Calculated properties

LDA+SOC gives CdAu3 (Pm-3m) (remark: doubtful) a density of states within about 0.2 eV of the Fermi level of 0.338 states/eV per atom and a mean Fermi velocity of 10.52 10⁵ m/s.
r2SCAN meta-GGA gives orthorhombic Sn2Au3Pd3 (Pmm2) a density of states within about 0.2 eV of the Fermi level of 0.365 states/eV per atom.
DFT (PBEsol) gives B4N3P (P3m1) a density of states within about 0.2 eV of the Fermi level of 0.078 states/eV per atom.
DFT (PBEsol) gives cubic FePb2I6 (Fm-3m) (remark: doubtful) a density of states within about 0.2 eV of the Fermi level of 0.295 states/eV per atom.
LDA (VWN) predicts that hexagonal NbTlSe2Te2 (P-6m2) has a density of states within about 0.2 eV of the Fermi level of 1.134 states/eV per atom.
DFT (PBE) predicts that PbHgTe2 (R-3m) has a density of states within about 0.2 eV of the Fermi level of 0.360 states/eV per atom and a mean Fermi velocity of 6.250 10⁵ m/s.
DFT (PBEsol) gives monoclinic IrPtCo2Si4 (Pm) (in the unit cell of Co2PtNiSi4) a density of states within about 0.2 eV of the Fermi level of 0.342 states/eV per atom.
LDA (VWN) gives orthorhombic Nb2TiHf2N5 (Immm) (+1.5% equibiaxial strain in (010)) a density of states within about 0.2 eV of the Fermi level of 0.437 states/eV per atom.
DFT (PBE) gives cubic NbC (F-43m) (uniaxially strained by +0.75% along [111]) a density of states within about 0.2 eV of the Fermi level of 0.499 states/eV per atom, a mean Fermi velocity of 5.324 10⁵ m/s, an energy relative to the unstrained cell of 0.382 meV/atom and a uniaxial stress, positive in tension of 1.516 GPa.
DFT-LDA gives orthorhombic Ta4Si3Ge (Pmmm) a density of states within about 0.2 eV of the Fermi level of 0.423 states/eV per atom.
DFT (PBE) gives hexagonal FeCrAs (P-62m) (remark: not the ground state) a density of states within about 0.2 eV of the Fermi level of 0.922 states/eV per atom, a spin polarisation near the Fermi level of 26.29 % and a largest spin moment on one atom of 2.386 μB. When FeCrAs (P-62m) is measured, the ordered moment is 1.11 μB (single crystal, for Cr, 2.5 K, single-crystal neutron diffraction).
r2SCAN meta-GGA gives Zr2TiNiSi4 (Pm) a density of states within about 0.2 eV of the Fermi level of 0.425 states/eV per atom.
DFT (PBEsol) gives monoclinic Sn3Cu (C2/m) (at a pressure of 6 GPa) a density of states within about 0.2 eV of the Fermi level of 0.432 states/eV per atom.
DFT (PBE) predicts that orthorhombic TiZrHfN3 (Imm2) (-1% equibiaxial strain in (001)) has a density of states within about 0.2 eV of the Fermi level of 0.390 states/eV per atom, an energy relative to the unstrained cell of 3.738 meV/atom and a mean in-plane stress, positive in tension of -5.240 GPa.
r2SCAN+rVV10 predicts that orthorhombic NbTiSi4 (Amm2) has a density of states within about 0.2 eV of the Fermi level of 0.394 states/eV per atom.
DFT-LDA predicts that Ba2FeNbO6 (P4/mmm) (remark: not the ground state) has a density of states within about 0.2 eV of the Fermi level of 0.259 states/eV per atom, a spin polarisation near the Fermi level of -42.44 % and a largest spin moment on one atom of 3.070 μB.
vdW-DF-C09 predicts that hexagonal GaAuHf (P-6m2) (under biaxial strain of +4.5% in the (0001) plane, other dimensions fixed) has a density of states within about 0.2 eV of the Fermi level of 0.497 states/eV per atom, an energy relative to the unstrained cell of 76.97 meV/atom and a mean in-plane stress, positive in tension of 13.47 GPa.
DFT-LDA gives hexagonal SnSi2 (P6/mmm) a density of states within about 0.2 eV of the Fermi level of 0.558 states/eV per atom and a mean Fermi velocity of 11.00 10⁵ m/s.
r2SCAN meta-GGA predicts that tetragonal RuTiSr2O6 (I4/m) (in the unit cell of Sr2HfRuO6) has a density of states within about 0.2 eV of the Fermi level of 0.238 states/eV per atom, a spin polarisation near the Fermi level of -100 % and a largest spin moment on one atom of 1.460 μB.
PBE+D3(BJ) gives tetragonal SnCuO2 (P4mm) (uniaxially strained by +3% along [100]) a density of states within about 0.2 eV of the Fermi level of 0.478 states/eV per atom, a mean Fermi velocity of 3.173 10⁵ m/s and a uniaxial stress, positive in tension of 3.097 GPa.
DFT (PBEsol) gives tetragonal Ni2CoGe6 (I4/mmm) (-0.5% equibiaxial strain in (001)) a density of states within about 0.2 eV of the Fermi level of 0.384 states/eV per atom, an energy relative to the unstrained cell of 0.374 meV/atom and a mean in-plane stress, positive in tension of -0.801 GPa.
DFT (PBE) predicts that monoclinic NbTaN2 (C2/m) (+1.5% equibiaxial strain in (001)) has a density of states within about 0.2 eV of the Fermi level of 0.193 states/eV per atom, an energy relative to the unstrained cell of 9.529 meV/atom and a mean in-plane stress, positive in tension of 9.145 GPa.
DFT (PBE) gives tetragonal AlMgNi6C2 (P4/mmm) (+1.5% equibiaxial strain in (001)) a density of states within about 0.2 eV of the Fermi level of 0.560 states/eV per atom, an energy relative to the unstrained cell of 5.501 meV/atom and a mean in-plane stress, positive in tension of 5.150 GPa.
DFT (PBEsol) gives cubic Bi2Sn3 (Pn-3m) (uniaxially strained by +4.5% along [111]) (remark: doubtful: the k-mesh, or the interpolation on it, may be too coarse) a density of states within about 0.2 eV of the Fermi level of 0.379 states/eV per atom.
DFT (PBEsol) predicts that orthorhombic LiSi2C4 (Amm2) (in the unit cell of LiGe2C4) has a density of states within about 0.2 eV of the Fermi level of 0.283 states/eV per atom.
r2SCAN meta-GGA gives L12 FePd3 (Pm-3m) a density of states within about 0.2 eV of the Fermi level of 0.562 states/eV per atom, a spin polarisation near the Fermi level of -47.43 %, a shear modulus (Hill average) of 69.90 GPa, a Young's modulus (Hill average) of 186.5 GPa, an elastic constant C11 of 245.5 GPa and an elastic constant C12 of 158.3 GPa. When FePd3 (Pm-3m) is measured, the C11 is 206 GPa (L12 ordered (Cu3Au type), 80 K).
DFT (PBE) predicts that orthorhombic TiZr3N4 (Pmmm) (+0.8% equibiaxial strain in (010)) has a density of states within about 0.2 eV of the Fermi level of 0.385 states/eV per atom, an energy relative to the unstrained cell of 2.420 meV/atom and a mean in-plane stress, positive in tension of 4.274 GPa.
r2SCAN meta-GGA predicts that SbGe2BiSe5 (P3m1) has a density of states within about 0.2 eV of the Fermi level of 0.094 states/eV per atom.
MS2 gives orthorhombic NiSi (Pmmn) a density of states within about 0.2 eV of the Fermi level of 0.261 states/eV per atom and a mean Fermi velocity of 5.966 10⁵ m/s.
rev-vdW-DF2 gives hexagonal GaPd2 (P-62m) (in the unit cell of Ag2Ga) a density of states within about 0.2 eV of the Fermi level of 0.477 states/eV per atom.
DFT (PBEsol) gives orthorhombic AgIr3 (Cmmm) a density of states within about 0.2 eV of the Fermi level of 1.555 states/eV per atom and a mean Fermi velocity of 3.185 10⁵ m/s.
DFT (PBEsol) predicts that LiBi (P4/mmm) (+0.8% uniaxial strain along [100]) has a density of states within about 0.2 eV of the Fermi level of 0.319 states/eV per atom and a mean Fermi velocity of 13.54 10⁵ m/s.